DFT results

According to r2SCAN, SrHg4F10 (I4/m) has a non-SOC r2SCAN band gap of 2.14 eV. According to r2SCAN, YAuOS (#17) has a non-SOC r2SCAN band gap of 2.36 eV. At the r2SCAN level, 84R-silicon carbide (#160) shows a non-SOC r2SCAN band gap of 2.34 eV. When SiC (4H, P63mc) is measured, the band gap is 3.2 eV (298 K). At the r2SCAN level, iron disulfide (#12) shows a non-SOC r2SCAN band gap of 0.94 eV. At the r2SCAN level, Li₆BeO₄ (#186) shows a non-SOC r2SCAN band gap of 5.78 eV. According to r2SCAN, Rb₃Pa₃UN₈ (#166) has a non-SOC r2SCAN band gap of 1.81 eV. According to r2SCAN, CdIn₂Cl₄ (#55) has a non-SOC r2SCAN band gap of 1.85 eV. At the r2SCAN level, Rb₃Cd₂Cl₂F₅ (#139) shows a non-SOC r2SCAN band gap of 4.23 eV. According to r2SCAN, C7H5BrO3 (P-1) has a non-SOC r2SCAN band gap of 2.84 eV. At the r2SCAN level, Ba₂Ti₃Nb₄O₁₈ (#14) shows a non-SOC r2SCAN band gap of 3.22 eV. At the r2SCAN level, paralstonite Ba₀.₅Ca₀.₅CO₃ shows a non-SOC r2SCAN band gap of 4.79 eV. At the r2SCAN level, HAsO3 (P21/c) shows a non-SOC r2SCAN band gap of 4.49 eV. At the r2SCAN level, SrLaAgSe₃ (#63) shows a non-SOC r2SCAN band gap of 1.94 eV. At the r2SCAN level, ordered Mg₀.₂₅Cd₀.₂₅Zn₀.₅Te (#121) shows a non-SOC r2SCAN band gap of 1.86 eV. According to r2SCAN, B2 barium selenide has a non-SOC r2SCAN band gap of 1.64 eV. Experimentally, BaSe (Fm-3m) has a band gap of 3.58 eV. At the r2SCAN level, CsLiSeO₄ (#159) shows a non-SOC r2SCAN band gap of 4.89 eV.